DFT results

At the DFT-HSE06 level, Ba2InAsP (space group P21/m) (pressurized to 0.5 GPa) shows a computed VBM–CBM gap of 0.00 eV.
At the DFT-HSE06 level, Ba2NiP2 (space group I4/mmm) (at 2 GPa) (remark: doubtful) shows a computed VBM–CBM gap of 0.69 eV.
At the DFT (LDA) level, YO2 (space group I41/amd) shows a computed VBM–CBM gap of 0.00 eV.
At the DFT (LDA) level, IrCo2NiGa4 (space group R-3m) shows a computed VBM–CBM gap of 0.00 eV.
At the DFT (LDA) level, TiMo3S2Se6 (space group P3m1) shows a computed VBM–CBM gap of 0.00 eV.
At the HSE12 level, NbMoSe4 (space group Amm2) shows a computed VBM–CBM gap of 0.00 eV.
According to DFT-HSE06, CsS3Br (space group R3m) (on the lattice of CsS3Cl) has a computed VBM–CBM gap of 2.64 eV.
At the DFT-r2SCAN level, cubic perovskite TlNiF3 (ε_biax = -1% in the (110) plane) shows a computed VBM–CBM gap of 2.72 eV.
At the PBEsol+D3 level, C24H18N6 (space group P-1) (pressurized to 0.5 GPa) shows a computed VBM–CBM gap of 0.16 eV.
According to DFT-HSE06, Cd2Hg3ZnS6 (space group Cm) (at 4 GPa) has a computed VBM–CBM gap of 1.38 eV.
As measured, PbS0.5Se0.5 (alloy, Fm-3m) has a band gap of 0.33 eV (300 K). At the HISS+SOC level, ordered PbS0.5Se0.5 (space group R3m) shows a computed VBM–CBM gap of 0.89 eV.
Experimentally, MgGeO3 (Pbca) at ambient pressure has an optical gap of 5.68 eV (polycrystal, 295 K, diffuse reflectance). At the SCAN+rVV10 level, CaIrO3-type MgGeO3 (pressurized to 2 GPa) shows a computed VBM–CBM gap of 3.68 eV.
At the DFT-r2SCAN level, VRu5ZrN7 (space group R3m) (at the lattice parameters of VTi5ZrN7) shows a computed VBM–CBM gap of 0.00 eV.
At the RS-DDH level, C10H8As3O6V (space group C2) shows a computed VBM–CBM gap of 3.43 eV.
At the DFT (LDA) level, Co4Rh (space group I4/m) (at 4 GPa) shows a computed VBM–CBM gap of 0.00 eV.
At the DFT-r2SCAN level, MgAg2GeSe4 (space group Ama2) shows a computed VBM–CBM gap of 0.51 eV.